First-principles data

formula & space group & case & functional & remark & result & experiment \\
\hline
Fe₉PdMn₂ & P4/mmm, no. 123 & - & PBEsol+DMFT & - & largest lasting moment of a d shell in the paramagnet 2.042 μB; largest instantaneous moment of a d shell 2.641 μB & - \\
Ti₂VTaSe₈ & P1̄, no. 2 & - & r²SCAN+rVV10 & - & density of states within about 0.4 eV of the Fermi level 0.398 states/eV per atom; spin polarisation near the Fermi level 51.87 %; largest spin moment on one atom 1.723 μB & - \\
Cs₂HI & P4/mbm, no. 127 & - & PET-OMAD-S+D3(BJ) (machine-learned potential) & - & volume 37.3 Å³ per atom & - \\
SnCl₃Br & Pmn2₁, no. 31 & at 0.5 GPa & HSE06+D3 & - & calculated smallest direct gap 4.476 eV; hole mass (harmonic mean over directions) 2.104 m_e & - \\
YNi2TaO6 & R3 & on the lattice of ScNi2TaO6 & HSE06 & - & calculated smallest direct gap 4.807 eV; shear modulus (Hill average) 74.08 GPa; Young's modulus (Hill average) 198.8 GPa; elastic constant C11 323.2 GPa; elastic constant C12 186.9 GPa; elastic constant C13 156.3 GPa & - \\
C₅N₄ & R3c, no. 161 & +3% biaxial strain in the (11-20) plane, other dimensions held & rev-vdW-DF2 & doubtful & electron effective mass 2.42 electron masses & - \\
Au₄CdAl₃Ba₃ & Cm, no. 8 & - & PET-MAD-S 1.6 (machine-learned potential) & - & lowest optical phonon at the zone centre (negative if imaginary) 39.91 cm⁻¹ & - \\
NbO₂ & Fm3̄m, no. 225 & - & r2SCAN & - & volume 10.2 Å³ per atom & NbO2 (I41/a): volume 11.69 Å³/atom (diffraction) \\
GaNaAs & C2/m, no. 12 & - & r²SCAN+D3(BJ) & doubtful: the gap is so narrow that the bands may be crossed or inverted & calculated smallest direct gap 0.730 eV & - \\
VZnInF₆ & P312, no. 149 & spins alternating (0001) planes & PBEsol & - & largest spin moment on one atom 1.513 μB; energy relative to the ferromagnetic start 6.64 meV per V atom & - \\
SnGaNi₂Fe₄ & P4̄m2, no. 115 & - & PBEsol & - & density of states within about 0.2 eV of the Fermi level 0.697 states/eV per atom; spin polarisation near the Fermi level -33.51 %; largest spin moment on one atom 2.653 μB & - \\
Al₂S₃ & C2/c, no. 15 & - & PBEsol & - & calculated band gap 0.80 eV & Al2S3 (wurtzite): band gap 4.1 eV (298 K) \\
GaPtTi₄ & I422, no. 97 & +1.6% biaxial strain in the (110) plane & r2SCAN & - & strain normal to the (110) plane -2.384 % & - \\
BaYLiSe3 & P21/m & - & r2SCAN & doubtful & hole mass (harmonic mean over directions) 0.867 m_e & - \\
HfGe & Pnma, no. 62 & - & r2SCAN & - & bulk modulus 137 GPa & - \\
FeGeAl & I4mm, no. 107 & - & HSE03 & - & largest spin moment on one atom 1.511 μB & - \\
ordered W₀.₅Mo₀.₅S₁.₅Se₀.₅ & - & nanosheet, +1% uniaxial strain in its plane, at right angles to a shortest lattice vector & GFN1-xTB (tight binding) & - & energy relative to the unstrained cell 0.870 meV/atom; uniaxial stress, positive in tension 0.897 N/m & - \\
RuTa₂ & C2/m, no. 12 & +2.4% uniaxial strain along [100], other dimensions held & HSE06 & - & density of states within about 0.2 eV of the Fermi level 0.477 states/eV per atom; energy relative to the unstrained cell 9.534 meV/atom; uniaxial stress, positive in tension 7.380 GPa & - \\
Pd6IrPt & P4/mmm & - & HSE06 & - & calculated band gap 0.00 eV & - \\
ordered Hg₀.₂₅Zn₀.₇₅S₀.₂₅Te₀.₇₅ & R3m, no. 160 & -0.75% biaxial strain in the (0001) plane & MS-B86bl & - & energy relative to the unstrained cell 1.034 meV/atom; mean in-plane stress, positive in tension -0.671 GPa & - \\
ZnAl2B6 & P63/mmc & - & r2SCAN & - & density 3.937 g/cm³; mean distance to the nearest neighbour 1.954 Å; lattice constant a 5.222 Å; lattice constant c 6.579 Å & - \\
ordered Sr₀.₅Ca₀.₅ZrO₃ & P4/mmm, no. 123 & - & HSE06 & - & calculated smallest direct gap 4.960 eV; median energy of the optical transitions 9.755 eV & - \\
SnAu₂Ag & Cmc2₁, no. 36 & - & r2SCAN & - & volume 20.0 Å³ per atom & - \\
TaK₃SeTe₃ & R3m, no. 160 & -1% uniaxial strain along [0001] & r2SCAN & - & electron effective mass 1.01 electron masses & - \\